First-principles data

Mg3STe2 in P-3m1, No. 164 was studied in PBEsol, where its K0 equals 57 GPa.
Ga3ZnTa2 in R-3m, No. 166 was studied in HSE06 (remark: doubtful: it includes the strain energy of another functional's geometry), where its E_form equals -0.17 eV/atom.
Within HLE17, HgTiSe2 in R3m, No. 160 (using the ZrHgSe2 cell parameters) (remark: doubtful: the gap is so narrow that the bands may be crossed or inverted) is found to have a calculated bandgap of 0.14 eV.
VTa3CN3 in P3m1 was studied in SevenNet-l3i5 (machine-learned potential), where its mean atomic volume equals 10.5 Å3/atom.
MoP in P-6m2 (+1.2% shear strain between [11-20] and [0001]) was studied in HSE06 (remark: without LO-TO splitting), where its top zone-centre optical mode equals 432 cm⁻¹. In the lab, unstrained MoP (P-6m2) shows a highest zone-centre phonon of 409 cm⁻¹ (single crystal, Raman at room temperature).
Re2As3P5 in P1 was studied in HSE06, where its calculated lowest direct bandgap equals 0.511 eV and its directionally averaged hole effective mass (harmonic mean) equals 0.356 m_e.
ordered Rb0.8K0.2H in R-3m, No. 166 was studied in LDA, where its calculated lowest direct bandgap equals 2.493 eV.
Zr3HfSc in Cm, No. 8 (+1.6% equibiaxial strain in (001)) was studied in vdW-DF2, where its mean atomic volume equals 24.5 Å3/atom.